formula & space group & case & experimental value & functional & remark & result \\
\hline
cation-ordered orthorhombic zinc titanium nitride & - & Ga replacing Ti & - & r2SCAN, against HSE06's band edges & - & defect's donor level, below the conduction-band bottom 3.13 eV; defect's acceptor level, above the valence-band top 0.41 eV; defect's deepest level, from the nearer band edge 0.41 eV \\
TiGeO$_{3}$ & R$\bar{3}$, no. 148 & (0001) facet, against: CdTe & - & HSE06, as a correction to r2SCAN & - & ionisation energy by HSE06 5.75 eV; electron affinity by HSE06 3.70 eV \\
HfTi$_{2}$O$_{6}$ & P4$_{2}$/mnm, no. 136 & (110) facet & - & r2SCAN & - & surface energy 0.74 J/m2 \\
Al2Ge2O7 & P21/c & (100) surface & - & band alignment in G0W0 (on r2SCAN's bands) & - & ionisation energy by G0W0 10.83 eV; electron affinity by G0W0 at the most stable face 4.07 eV \\
CaCu$_{4}$P$_{2}$ & P4$_{2}$/mnm, no. 136 & (211) facet & - & r2SCAN & - & work function 4.09 eV \\
Sm$_{2}$AlGe$_{3}$ & Pnma, no. 62 & - & - & r2SCAN & - & bulk modulus 77 GPa \\
Sr4Ti3O10 & I4/mmm & interstitial F & - & r2SCAN & - & volume that one added F atom takes up 8.6 Å³; change of the cell's net moment with one F atom added 0.92 μB \\
pyrite-type SiN$_{2}$ & - & Sb replacing Si & - & r2SCAN, against HSE06's band edges & - & defect's donor level, below the conduction-band bottom 3.14 eV; defect's acceptor level, above the valence-band top 3.59 eV; defect's deepest level, from the nearer band edge 3.14 eV \\
CuGe2As3 & Cc & (101) surface, slab: large & - & r2SCAN & - & adsorption energy of H by r2SCAN -0.49 eV; adsorption energy of CH3 by r2SCAN -0.12 eV; adsorption energy of H less that of CH3 by r2SCAN -0.37 eV \\
La2MgO2Se2 & P-4m2 & - & - & DD-r2SCANH with spin-orbit coupling & - & excess of the least direct gap over the band gap by DD-r2SCANH 0.00 eV \\
Ni$_{2}$PtB & Pnma, no. 62 & (010) facet, slab: large & - & r2SCAN & - & adsorption energy of H2O by r2SCAN -0.81 eV; adsorption energy of NH3 by r2SCAN -1.18 eV; adsorption energy of H2O less that of NH3 by r2SCAN 0.375 eV \\
Mg3Si2Se6 & P-31c & - & - & HSE06 & - & calculated band gap 3.19 eV \\
KTl$_{2}$BSe$_{3}$ & P2$_{1}$/m, no. 11 & - & - & r2SCAN+rVV10 & - & formation energy -0.62 eV/atom \\
NaCl-type niobium monoxide & - & spin-restricted & NbO (Pm-3m): volume = 12.44 Å³/atom (diffraction) & r2SCAN & - & volume 11.0 Å³/atom \\
Cu$_{16}$Hg$_{7}$MnGe$_{8}$S$_{32}$ & Cm, no. 8 & - & - & r2SCAN & - & shear modulus 29 GPa; Young's modulus 78 GPa \\
Er$_{2}$MgSe$_{4}$ spinel & - & (310) facet & - & r2SCAN & on (310), next to Er and Se & barrier to splitting adsorbed H2 in r2SCAN 0.70 eV; barrier to splitting gaseous H2 in r2SCAN 0.473 eV; energy of H2's fragments side by side in r2SCAN 0.28 eV; transition-state energy for splitting H2 in r2SCAN 0.47 eV \\
AgGeSiP$_{3}$ & Cm, no. 8 & (001) facet & - & RPBE & - & adsorption energy of N by RPBE 0.88 eV \\
MgCu$_2$SiTe$_4$ & I$\bar{4}$2m, #121 & - & - & HSE06 & - & calculated band gap 1.56 eV \\
Cr5Ga & P-3m1 & - & - & r2SCAN & - & volume 13.2 Å³/atom \\
ScMgIn & P-62m & (30-31) surface & - & r2SCAN & - & work function 3.91 eV \\
CuHg$_{2}$AlS$_{4}$ & I$\bar{4}$2m, no. 121 & - & - & r2SCAN & - & calculated least direct gap 0.56 eV \\
NiPdTe & Pnma, no. 62 & (210) facet & - & r2SCAN & on (210), O next to Ni, H to Ni and Pd & barrier to splitting gaseous H2O in r2SCAN 0.98 eV; barrier to splitting adsorbed H2O in r2SCAN 1.30 eV; transition-state energy for splitting H2O in r2SCAN 0.98 eV; energy of H2O's fragments side by side in r2SCAN 0.57 eV \\
Y$_{3}$Si$_{6}$N$_{11}$ & P4bm, no. 100 & - & - & HSE06 & - & calculated least direct gap 4.34 eV \\
Ca$_{7}$Ag$_{16}$CuSe$_{16}$ & Cm, no. 8 & - & - & r2SCANh & - & volume 23.1 Å³/atom \\
SmHfF$_{7}$ & P2$_{1}$, no. 4 & - & - & r2SCAN+rVV10 & - & density 5.45 g/cm³; energy above competing phases 52 meV/atom \\
BaMg$_{6}$Si$_{2}$ & C2/m, no. 12 & - & - & r2SCAN & - & shear modulus 31 GPa; Young's modulus 74 GPa \\
Bi$_{14}$WO$_{24}$ & P1, no. 1 & - & - & r2SCAN with spin-orbit coupling & - & overall share of the conduction edge's spins on one axis in r2SCAN 70 %; valley splitting of the valence edge in r2SCAN 0.000 meV \\
NiRhAs & P4mm, no. 99 & - & NiRhAs (zaccariniite, P4/nmm): density = 10.09 g/cm³ & r2SCAN & - & density 9.62 g/cm³; energy above competing phases 217 meV/atom; cohesive energy 4.53 eV/atom; states at Fermi level 0.28 per eV per atom \\
Mg$_{2}$HgTe$_{3}$ & Cc, no. 9 & - & - & HSE06 & - & calculated band gap 2.02 eV \\
AgAu$_{5}$ & C2/m, no. 12 & - & - & r2SCAN & - & formation energy -0.04 eV/atom \\
Hf$_{2}$CAs & P6$_{3}$/mmc, no. 194 & - & - & r2SCAN & - & magnetic moment 0.00 μB/atom \\
KAlF4 & P21/m & - & - & HSE06 & - & calculated least direct gap 9.54 eV \\